Calculated properties

We ran DFT-PBEsol on a (11-20) slab of Al₃InAs₂Sb₂ [P3m1] (4.2 Å slab) and found that its electron affinity is 3.79 eV.

When a (11-20) slab of InSc₂S [R3m] (7.0 Å slab) is calculated with rev-vdW-DF2, the density of states within about 0.2 eV of the Fermi level is 0.867 states/eV per atom.

When a (10-10) slab of SnPt₃Sc₂ [P-3m1] (11.9 Å slab) is calculated with DFT-r2SCAN, the work function is 4.03 eV.

We ran DFT-PBEsol on the (001) surface of Hf2Zr2C3 [P-1] (11.2 Å film) and found that its density of states within about 0.2 eV of the Fermi level is 0.649 states/eV per atom.

We ran DFT-r2SCAN on a (001) slab of CdRb₂O₂ [Pbcn] (12.6 Å slab) and found that its mean distance to the nearest neighbour is 2.372 Å, its distance between the film's outermost nuclei is 11.88 Å and its shortest distance between two atoms is 2.040 Å.

When undoped Hg3AsS4Br (P63mc) is measured, the band gap is 2.43 eV (optical absorption). We ran r2SCAN+D4 on a gold dopant on a mercury site in Hg₃AsS₄Br [P6₃mc] (substitution level 1/12) and found that its computed widest gap near the Fermi level is 1.456 eV and its computed gap between filled and empty levels is 0.000 eV.

We ran DFT-r2SCAN on Ga₆InP₂N₂Sb₃ [Cm] (remark: doubtful: the cell and its end members may not have kept one structure) and found that its energy of mixing from InGa6P4Sb3 and InGa6N4Sb3 in the Cm structure is 50.17 meV/atom.

We ran DFT-PBEsol on In substituting for Sn (next to 3 S and 3 Te) in Pb3Sn2S2Te3 [Cm] (1 in 6) (remark: doubtful) and found that its substitution energy is 0.35 eV.

When a (001) slab of tin dioxide [Pnma] (11.3 Å slab) is calculated with HISS (remark: doubtful: it includes the strain energy of another functional's geometry), the surface energy is 0.92 J/m².

We ran DFT-PBEsol on the (100) surface of SrPd2P4 [I4/mmm] (13.8 Å film) and found that its surface energy is 0.67 J/m².

When Ir2RhCo3 [P3m1] is calculated with DFT-r2SCAN, the net moment is 1.08 μB per atom.

We ran DFT-r2SCAN on an antimony dopant on a zinc site (site 1 of 2) in Zn₃CdSe₄ [P-4m2] (4.17% Sb-doped) (remark: doubtful: the moment doesn't fit the electron count, so bands are partly filled on this k-mesh) and found that its net spin moment of the cell is 0.750 μB and its largest spin moment on one atom is 0.254 μB.